Within r²SCAN, cobalt disilicide [I4/mcm, #140] is found to have a cell volume per atom of 12 A^3/atom. Measurements on CoSi2 (Fm-3m) find a volume of 12.87 Å³/atom (diffraction).
Cd2Pb4S3Se3 [C2/m, #12] (uniaxial [010] strain of +0.75%) was studied in r²SCAN, where its cell volume per atom equals 26 A^3/atom.